Simulation summary

Formula  Space group  Case  Theory  Remark  Result  measured
magnesium metasilicate post-perovskite  -  +1% [010] uniaxial strain  PBEsol  -  lowest optical phonon at the zone centre (negative if imaginary) 199.2 cm⁻¹; mean electronic relative permittivity 3.431; long-wavelength refractive index (mean over directions) 1.852  unstrained MgSiO3 (Pbca): electronic permittivity = 2.69 (along b, 60 K, polarised infrared reflectance); unstrained MgSiO3 (clinoenstatite, P21/c): refractive index = 1.66 (at 589 nm)
rhombohedral arsenic telluride  -  -  HISS  -  theoretical band gap 0.59 eV  As2Te3 (amorphous): optical gap = 0.83 eV (300 K, liquid quenched)
RbKLi₂Se₂  P4mm, #99  -  GAM  -  volume 27.3 Å³ per atom  -
AuRh  P-6m2, #187  keeping the IrRh lattice  PBEsol  without LO-TO splitting  top optical phonon 279 cm⁻¹  -
Pb3Sn2S3Se2  R3m  at 1 GPa  HSE06  -  volume 26.4 Å³ per atom  -
Rb2HfCl4Br2  I4/m  -  DD-RSH-CAM  -  theoretical smallest direct gap 6.820 eV  -
Cs₂CaMgBi₂  P-4m2, #115  -  PBEsol  -  bulk modulus 17 GPa  -
PdCoO₂ delafossite  -  -0.75% [1-100] uniaxial strain  PBEsol  without LO-TO splitting  top optical phonon 687 cm⁻¹  unstrained PdCoO2 (delafossite, R-3m): highest zone-centre phonon = 730 cm⁻¹ (single crystal)
Ti2Ta2N3  I4/mmm  -  PBEsol  -  volume 11.1 Å³ per atom  -
MgSi  Cmcm, #63  -  HSE12s+SOC  -  density of states within about 0.2 eV of the Fermi level 0.319 states/eV per atom; mean Fermi velocity 7.909 10⁵ m/s  -
K₅AuCl₄  C2/m, #12  -  PET-OMAD-S (machine-learned potential)  -  energy of formation -1.58 eV per atom  -
LaYBiTe  Cm, #8  -  r2SCAN+D3(BJ)-ATM  -  density of states within about 0.4 eV of the Fermi level 0.470 states/eV per atom  -